Computed values

When Sr$_5$Se$_4$Te (Immm, orthorhombic) (+3.6% axial strain along [001] at fixed cross-section) is calculated with r2SCAN meta-GGA (remark: without LO-TO splitting), the highest phonon wavenumber at q = 0 (without LO–TO splitting) is 169 1/cm. We ran r2SCAN meta-GGA on Li3Sb (Fm-3m) (+3.6% shear strain between [110] and [001]) (remark: without LO-TO splitting) and found that its highest phonon wavenumber at q = 0 (without LO–TO splitting) is 361 1/cm. We ran HSE06 hybrid DFT on In$_2$MnZnF$_6$ (Fm$\bar{3}$m, cubic) ((110) biaxial strain, ε = +1%) and found that its atomic volume is 15 Å³/atom. When CsBi2F7 (Cmmm) is calculated with DD-RSH-CAM, the calculated E$_g$^dir is 7.218 eV. When Nb$_4$Rh (I4/m, tetragonal) is calculated with DFT (PBEsol), the atomic volume is 17 Å³/atom. When LuZnPO (R$\bar{3}$m, rhombohedral) is calculated with DFT (PBEsol) (remark: without LO-TO splitting), the highest phonon wavenumber at q = 0 (without LO–TO splitting) is 479 1/cm. When GaAl$_3$As$_4$ (P3m1, trigonal) (keeping the InAl$_3$As$_4$ lattice) is calculated with DFT (PBEsol), the calculated E$_g$^dir is 0.796 eV. Measurements on unstrained Ga0.25Al0.75As (alloy, F-43m) find a smallest direct gap of 2.42 eV (300 K, Schottky barrier photoresponse). We ran HSE06 hybrid DFT on IrMnTe$_4$ (P2/m, monoclinic) and found that its magnetic moment per atom is 0.5 Bohr magnetons per atom. When cadmium monoxide (P6$_3$mc, hexagonal) is calculated with HSE06 hybrid DFT, the calculated E$_g$^dir is 1.021 eV. In the lab, CdO (Fm-3m) shows a smallest direct gap of 2.28 eV. When Ba$_3$Bi$_2$O$_5$Se (P4/mmm, tetragonal) is calculated with LAK (remark: doubtful: it includes the strain energy of another functional's geometry), the enthalpy of formation is -2.1 eV per atom. When Rb2CaCl2I2 (I4/mmm) is calculated with DFT (PBEsol), the atomic volume is 37 Å³/atom. When WPt3 (Pm-3m) (on the lattice of WNi3) is calculated with r²SCAN+SOC, the mean density of states in a window of roughly ±0.2 eV centred on E$_F$ is 0.966 states/eV per atom. When TiPd5P (P4/mmm) is calculated with DFT (PBEsol) (remark: without LO-TO splitting), the highest phonon wavenumber at q = 0 (without LO–TO splitting) is 337 1/cm. We ran DD-RSH-CAM on plumbous oxide (P6$_3$mc, hexagonal) and found that its calculated E$_g$^dir is 3.330 eV. In experiments on PbO (P4/nmm), the smallest direct gap is 2.84 eV (300 K, optical absorption). We ran DFT (PBEsol) on K2Li2SeTe (P4mm) (-2.4% uniaxial strain along [110]) (remark: without LO-TO splitting) and found that its highest phonon wavenumber at q = 0 (without LO–TO splitting) is 358 1/cm. We ran HSE06 hybrid DFT on Hg$_4$SSe$_3$ (P$\bar{4}$3m, cubic) and found that its calculated E$_g$ is 0.0 eV. We ran DFT (PBEsol) on CsLiSnBr$_2$Cl$_4$ (C2, monoclinic) (remark: doubtful) and found that its directional harmonic mean hole mass ⟨1/m$_h$*⟩⁻¹ is 4.073 m_0. When In$_2$Sn (C2/m, monoclinic) is calculated with HSE06 hybrid DFT (remark: doubtful: it relaxed to a cell whose proportions differ from the given one's by over 8%), the lowest zone-centre optic mode frequency (negative when imaginary) is 35.01 1/cm. We ran HSE06 hybrid DFT on TiPdGeSi (Pmn2$_1$, orthorhombic) and found that its elastic Debye temperature θ$_D$ is 396.6 K. We ran SevenNet-0 (machine-learned potential) on NaCsTe (F$\bar{4}$3m, cubic) and found that its atomic volume is 48 Å³/atom. We ran DFT-LDA on CaAgRhH6 (F-43m) (-1.5% uniaxial strain along [001]) and found that its calculated E$_g$ is 1.9 eV. We ran DFT (PBEsol) on TiPtSi (Pnma) and found that its isotropic shear modulus μ (Hill approximation) is 104.9 GPa, its isotropic Young's modulus in the Voigt–Reuss–Hill (VRH) scheme is 268.9 GPa, its Poisson's ratio (Voigt–Reuss–Hill average) is 0.282, its polycrystalline longitudinal elastic wave velocity v$_l$ is 5.789 km s⁻¹, its transverse sound velocity v$_t$ of the polycrystalline aggregate is 3.188 km s⁻¹ and its elastic Debye temperature θ$_D$ is 433.4 K. When Ga$_3$Al$_2$P$_2$Bi$_3$ (R3m, rhombohedral) is calculated with DFT (PBEsol), the mean density of states in a window of roughly ±0.2 eV centred on E$_F$ is 0.079 states/eV per atom. When B19 MoIr ((001) biaxial strain, ε = -2%) is calculated with vdW-DF2, the lowest zone-centre optic mode frequency (negative when imaginary) is 99.87 1/cm.